compound & symmetry & system & functional & remark & theoretical minimum direct energy gap [eV] & experiment \\
\hline
Mg2SSe & P3m1 & - & PBE0 & - & 4.571 & - \\
Ge2Bi2SeTe4 & Cm & - & DFT (PBEsol) & doubtful: the gap is so narrow that the bands may be crossed or inverted & 0.232 & - \\
zinc blende CdS & F-43m, No. 216 & under 2 GPa pressure & GW (G₀W₀@PBE) & - & 2.012 & CdS (sphalerite, F-43m) at ambient pressure: band gap = 2.42 eV (298 K) \\
GaAlSb2 & R3m & at 3 GPa & DFT-LDA & - & 0.396 & - \\
SnTe & - & nanosheet, in-plane uniaxial ε = +1.5%, ⊥ shortest lattice translation, other dimensions kept constant & HSE06@PBE & doubtful: the k-points may have missed a band edge, or a crossing of bands & 0.965 & - \\
GeSc$_{2}$Se$_{2}$Te$_{2}$ & I-4m2, No. 119 & - & HSE06 hybrid DFT & - & 1.120 & - \\
orthorhombic TiBaO$_{3}$ & - & biaxially strained by +1.5% in the (010) plane & HSE06 hybrid DFT & - & 3.830 & unstrained TiBaO3 (tetragonal, P4mm): smallest direct gap = 3.05 eV (single crystal, 298 K, from k^2 extrapolation, optical absorption edge) \\
Cd$_{3}$ZnS$_{2}$Se$_{2}$ & P3m1, No. 156 & - & HSE06@PBE & - & 1.714 & - \\
ZrPCl & P3m1 & +2.4% biaxial strain in the (0001) plane, other dimensions held & HSE06 hybrid DFT & - & 2.663 & - \\
MoWS$_{2}$Se$_{2}$ & Cm, No. 8 & +1.5% (100) biaxial strain, out-of-plane dimension fixed & r2SCAN+rVV10 & - & 1.425 & MoWS2Se2 (alloy, P63/mmc): optical gap = 1.74 eV (nanostructure, UV-Vis absorbance) \\
AlGa5Se6 & - & sheet & HSE06@PBE & - & 2.803 & - \\
Sc2AlBiO6 & R3 & - & HSEsol & - & 3.898 & - \\